At the r2SCAN+rVV10 level, molybdenum mononitride in I4/mmm shows a density of states within about 0.2 eV of the Fermi level of 0.469 states/eV per atom. According to r2SCAN+D3(BJ)-ATM, wurtzite gallium(III) nitride ((0001) biaxial strain, ε = +1.5%) (remark: without LO-TO splitting) has a highest zone-center phonon of 690 cm-1. In the lab, unstrained GaN (P63mc) shows a highest zone-centre phonon of 692 cm⁻¹ (300 K, inelastic x-ray scattering). At the DFT-PBE level, MnCoB4 in Pmm2 ((001) biaxial strain, ε = +1.2%) shows a density of states within about 0.2 eV of the Fermi level of 0.265 states/eV per atom. At the DFT (r2SCAN) level, scandium orthoniobate in P-4m2 shows a hole mass (harmonic mean over directions) of 1.390 m_e. According to PBE+U, YCo3Ni4O12 in Im-3 has a lattice constant a of 7.298 Å. At the DFT-PBE level, NaCl-type scandium monoarsenide (remark: without LO-TO splitting) shows a highest zone-center phonon of 232 cm-1. At the PBE+D3(BJ) level, LaYGeI2 in R3m (+2% biaxial strain in the (0001) plane) shows a lattice constant a of 4.394 Å, a lattice constant c of 31.28 Å, a density of 5.279 g/cm³, a mean distance to the nearest neighbour of 3.079 Å, a shortest distance from La to its first shell of neighbours of 3.032 Å and a longest distance from La to its first shell of neighbours of 3.283 Å. At the PBEsol+D3(BJ) level, In3Al2B3N8 in Pmm2 (remark: doubtful: it includes the strain energy of another functional's geometry) shows a formation energy of -0.2 eV/atom.